DFT results

Compound  Symmetry  System  measured  Method  Result
manganese mononitride  #225  -  MnN (theta-MnN, tetragonally distorted NaCl type, I4/mmm): ordered moment 3.3 μB (for Mn, 300 K, neutron powder diffraction)  PBEsol  average DOS within approximately ±0.2 eV of the Fermi level 0.608 states/eV per atom; mean magnitude of the group velocity on the Fermi surface 5.205 10⁵ m/s; largest single-site spin moment (m_max) 2.583 μ_B
TaSi2C3  #44  -  -  r2SCAN+rVV10  average DOS within approximately ±0.2 eV of the Fermi level 0.176 states/eV per atom
PtNiGeSi  #6  -2.4% (001) biaxial strain  -  SCAN  average DOS within approximately ±0.2 eV of the Fermi level 0.363 states/eV per atom
Fe2CoPd2Ni3  Pmm2  -  -  r2SCAN  average DOS within approximately ±0.2 eV of the Fermi level 0.481 states/eV per atom; near-EF spin polarization -35.91 %; largest single-site spin moment (m_max) 3.317 μ_B